First-principles data

## SnHf$_2$O$_6$ (I4/mmm, No. 139), pressure: 4 GPa
r2SCAN results
calculated energy band gap: 2.27 eV

## HfWO5 (I4mm)
PBE results
ΔH$_f$: -2.60 eV atom⁻¹

## SnPb$_3$STe$_3$ (P4/mmm, No. 123)
LDA results
volume per atom: 29.8 A^3/atom

## TiTaSi (F$\bar{4}$3m, No. 216)
PBEsol results
net magnetization: 0.79 μ_B/atom

## HfTa2Nb3C6 (Cm), +3% biaxial strain in the (100) plane
RPBE results
DOS within ~0.4 eV of E$_F$: 0.331 states/eV per atom

## rosiaite (PbSb$_2$O$_6$), biaxial ε$_∥$ = +1.6%, (10$\bar{1}$0) plane
r2SCAN results
calculated energy band gap: 2.65 eV
expt.: PbSb2O6 (P-31m): optical gap 3.54 eV (taking the edge as indirect, at an unstated temperature, by diffuse reflectance, on a powder)

## AlTh$_2$ (I4/mcm, No. 140)
SevenNet-0 (machine-learned potential) results
arithmetic mean of the Voigt and Reuss shear moduli: 16.19 GPa
E$_{Hill}$: 45.17 GPa
elastic stiffness constant C$_{11}$: 96.17 GPa
elastic stiffness constant C$_{12}$: 71.57 GPa
elastic stiffness constant C$_{13}$: 55.12 GPa
elastic stiffness constant C$_{33}$: 92.53 GPa

## InCu7O4 (C2/m)
PBE results
isotropic aggregate V$_S$: 1.178 km/s
Θ$_D$ (elastic): 163.0 K

## TaNb5As6 (P-6m2)
r2SCAN results
volume per atom: 17.6 A^3/atom

## willemite-II Si$_3$N$_4$, pressure: 4 GPa
PET-MAD-S 1.6 (machine-learned potential) results
volume per atom: 9.4 A^3/atom
expt.: Si3N4 (P63/m) at ambient pressure: volume 10.40 Å³/atom (295 K, diffraction)

## rutile GeO$_2$ (P4$_2$/mnm, No. 136), biaxially strained by +2% in the (100) plane, cell otherwise fixed
PBE results
remark: without LO-TO splitting
maximum zone-center phonon frequency (no LO-TO splitting): 741 1/cm
expt.: unstrained GeO2 (rutile-type, P42/mnm): highest zone-centre phonon 873 cm⁻¹ (300 K, micro-Raman spectroscopy)

## GaInCu$_2$O$_4$ (P$\bar{3}$m1, No. 164)
PBE0 results
calculated E$_g$ (direct): 3.583 eV

## BaCaZr2O6 (Imm2)
MACE-MPA-0 (machine-learned potential) results
ΔH$_f$: -3.36 eV atom⁻¹

## Zn$_2$PI (P$\bar{6}$m2, No. 187), pressure: 0.5 GPa
PBEsol results
cell parameter a: 3.768 Å
length of lattice vector c: 6.594 Å
density ρ: 5.911 g/cc
average nearest-neighbor distance: 2.613 Å
⟨d$_{NN}$⟩ (P site, 6-fold coordination): 2.503 Å

## Cs2YAgF6 (Fm-3m), +4.5% biaxial strain in the (110) plane
PBE results
remark: without LO-TO splitting
maximum zone-center phonon frequency (no LO-TO splitting): 447 1/cm

## Ag$_4$MnLi$_8$ (Fmm2, No. 42)
PBE results
net magnetization: 0.00 μ_B/atom

## CuInSn2P4 (I-4), -1.2% uniaxial strain along [001]
PBEsol results
⟨ε$_⊥$⟩: 0.415 %

## ReTiS$_2$Se$_2$ (P3m1, No. 156)
rev-vdW-DF2 results
volume per atom: 19.6 A^3/atom

## InS, ultrathin sheet, biaxial in-plane strain ε = -1%
PW91 results
directionally averaged hole effective mass (harmonic mean): 0.602 m₀
strain-induced change in total energy: 1.175 meV per atom
mean in-plane stress (σ$_{xx}$ + σ$_{yy}$)/2 (negative in compression): -0.365 N/m

## Mn$_2$Pb$_3$O$_6$ (R$\bar{3}$c, No. 167)
r2SCAN results
net magnetization: 0.18 μ_B/atom

## Al$_4$C$_2$Ge (R3m, No. 160), pressure: 6 GPa
LAK results
DOS within ~0.2 eV of E$_F$: 0.220 states/eV per atom

## Sn$_2$Au$_3$Co$_3$ (Amm2, No. 38)
PBEsol results
volume per atom: 16.1 A^3/atom

## α-Hf
PBEsol results
remark: without LO-TO splitting
maximum zone-center phonon frequency (no LO-TO splitting): 106 1/cm

## FeSi-type RuSi (P2$_1$3, No. 198)
PET-OMAD-S (machine-learned potential) results
volume per atom: 12.9 A^3/atom